1. Ga2PSb, (11-20) surface slab, roughly 8 Å in thickness, a {110} face of the cubic parent, outermost antimony substituted with bismuth: HSE calculated smallest valence-to-conduction band gap at the same k-point 1.820 eV
2. Al3Ga2Sb5 (Cm): r²SCAN calculated smallest valence-to-conduction band gap at the same k-point 0.887 eV
3. Pb3STe2 (I4/mmm), (100) facet, film thickness 11.1 Å: GGA-PBEsol (remark: doubtful: the gap is so narrow that the bands may be crossed or inverted) calculated smallest valence-to-conduction band gap at the same k-point 0.251 eV
4. Si2Sn (I4_1/amd), (101) facet, H-capped slab of thickness 4.0 Å: PBE0 calculated smallest valence-to-conduction band gap at the same k-point 2.774 eV
5. HO2Sc (Cmc2_1), two-dimensional structure, 2L: optB88-vdW calculated smallest valence-to-conduction band gap at the same k-point 4.476 eV
6. chalcopyrite AgInTe2, (110) facet, film thickness 4.5 Å: HSE06@PBE calculated smallest valence-to-conduction band gap at the same k-point 2.370 eV; vs experiment: bulk AgInTe2 (I-42d): smallest direct gap 1.12 eV (300 K, absorption)
7. hexagonal BiNa3 (P6_3/mmc), (0001) facet, film thickness 14.4 Å: GGA-PBEsol (remark: doubtful: the gap is so narrow that the bands may be crossed or inverted) calculated smallest valence-to-conduction band gap at the same k-point 0.034 eV; vs experiment: BiNa3 (P63/mmc): band gap 0.3 eV (film, 2 layers, 5 K, scanning tunnelling spectroscopy)
8. LuN2Y (P4/mmm), (110) facet, film thickness 7.1 Å: WC (remark: doubtful: the gap is so narrow that the bands may be crossed or inverted) calculated smallest valence-to-conduction band gap at the same k-point 0.038 eV
9. tetragonal SrTiO3 (I4/mcm), (100) surface, 11.0 Å film: rev-vdW-DF2 calculated smallest valence-to-conduction band gap at the same k-point 2.580 eV; vs experiment: bulk SrTiO3 (perovskite, I4/mcm): band gap 3.26 eV (single crystal, 3 K, optical absorption)
10. α-cristobalite O2Si, (001) facet, film thickness 10.6 Å: DFT-LDA calculated smallest valence-to-conduction band gap at the same k-point 3.587 eV; vs experiment: bulk O2Si (P42/mnm): optical gap 8.75 eV (single crystal, 290 K, optical absorption threshold)
11. cubic I6PtRb2, (111) facet, film thickness 12.9 Å: DFT-LDA calculated smallest valence-to-conduction band gap at the same k-point 0.485 eV; vs experiment: bulk I6PtRb2 (Fm-3m): band gap 1.33 eV (powder)
12. NaCl-type BrRb, (110) facet, film thickness 9.7 Å: PBE0@PBE calculated smallest valence-to-conduction band gap at the same k-point 5.700 eV; vs experiment: bulk BrRb (rocksalt, Fm-3m): band gap 7.4 eV